DFT results

Ag2Sn3Se8 (C2/m, #12), neutral missing Ag atom (VAg), 26-atom host supercell
functional: hybrid DFT (HSE06)
theoretical max. energy gap near EF: 0.400 eV
theoretical gap between the highest occupied and lowest unoccupied levels: 0.000 eV

Hf2W10Mo9C21 (P3, #143), middle impurity pair
functional: DFT (r2SCAN)
remark: doubtful
E_int of the pair (< 0 for attraction): 0.177 eV

Bi2O2S (Pnnm, #58), (001) surface plane, 7.6 Å thick
functional: DFT (LDA)
remark: doubtful: it includes the strain energy of another functional's geometry
E_surf: 0.75 J m-2

Rh3Zn (P63/mmc), neutral Zn vacancy, 24-atom cell
functional: DFT (r2SCAN)
mean density of states in a window of roughly ±0.4 eV centred on EF: 1.269 states/eV per atom

Au2AgZn (P4/mmm), (110) surface, 6.3 Å film
functional: WC
remark: doubtful: it includes the strain energy of another functional's geometry
E_surf: 1.32 J m-2

Bi3InSe6 (Cmc21), Sn substituting for In, 1 in 4
functional: optB88-vdW
theoretical max. energy gap near EF: 0.720 eV
theoretical gap between the highest occupied and lowest unoccupied levels: 0.000 eV
measured: Bi1.5In0.5Se3 (alloy, R-3m): band gap 0.6 eV (film, optical)

Ca4YSe5 (I4/m, #87)
functional: vdW-DF-C09
mean density of states in a window of roughly ±0.4 eV centred on EF: 0.251 states/eV per atom

Sc2BiSbTe6 (Pm, #6)
functional: SevenNet-0+D3(BJ) (machine-learned potential)
polycrystalline shear modulus in the Voigt-Reuss-Hill approximation: 14.39 GPa
VRH-averaged elastic modulus E: 38.72 GPa
polycrystalline Poisson's ratio ν (Hill average): 0.346

Cu2AlTeSe2 (Cmc21), (100) surface, 17.7 Å film
functional: r2SCAN+D3(BJ)
workfunction: 5.57 eV

Ti3AlC (Cmcm, #63), Si at the C position (SiC), site fraction 1/6
functional: DFT (r2SCAN)
substitution energy: 2.75 eV

BaBi2O6 (P-31m, #162), (10-11) surface plane, 11.1 Å thick
functional: DFT (LDA)
IP: 6.89 eV

MgPd7Sb2As2 (C2/m), (100) surface, 8.1 Å film
functional: DFT (r2SCAN)
workfunction: 4.49 eV

RbNaPtF6 (P312), neutral Ar interstitial, 27-atom cell
functional: GW (G0W0 from r2SCAN)
theoretical max. energy gap near EF: 7.459 eV
theoretical gap between the highest occupied and lowest unoccupied levels: 7.459 eV

SrCuO2 (Cmcm), Se substituting for Cu, 1 in 8
functional: hybrid DFT (HSE06)
mean density of states in a window of roughly ±0.4 eV centred on EF: 0.129 states/eV per atom

Ba3SiO5 (I4/mcm, #140)
functional: DD-RSH-CAM
theoretical max. energy gap near EF: 6.537 eV
theoretical gap between the highest occupied and lowest unoccupied levels: 6.537 eV

In4Al3N7 (I-4m2, #119)
functional: DFT (r2SCAN)
formation energy: -0.67 eV per atom